RbBiSiS4 (space group P21/c) by r2SCAN+rVV10 => average volume per atom 26.2 A^3/atom [measured: volume = 26.63 Å³/atom (153 K, diffraction)]
Y2RuRhAl (space group Imm2) by r2SCAN => principal component of the electric field gradient at the yttrium site -6.35 ×10²¹ V/m², yttrium electric field gradient (EFG) asymmetry parameter 0.38, principal component of the electric field gradient at the ruthenium site -14.6 ×10²¹ V/m², ruthenium electric field gradient (EFG) asymmetry parameter 0.39, modulus of the ruthenium nuclear quadrupole coupling e²Qq/h 162 MHz, position of the highest-frequency peak in the ruthenium NQR spectrum 47.4 MHz
BaVS3 (space group Cc) by r2SCAN => mean V spin moment together with the spin it induces in its surroundings 1 Bohr magnetons
Y2NiPt (space group Pmc21) by r2SCAN => D(E_F) 0.67 per eV per atom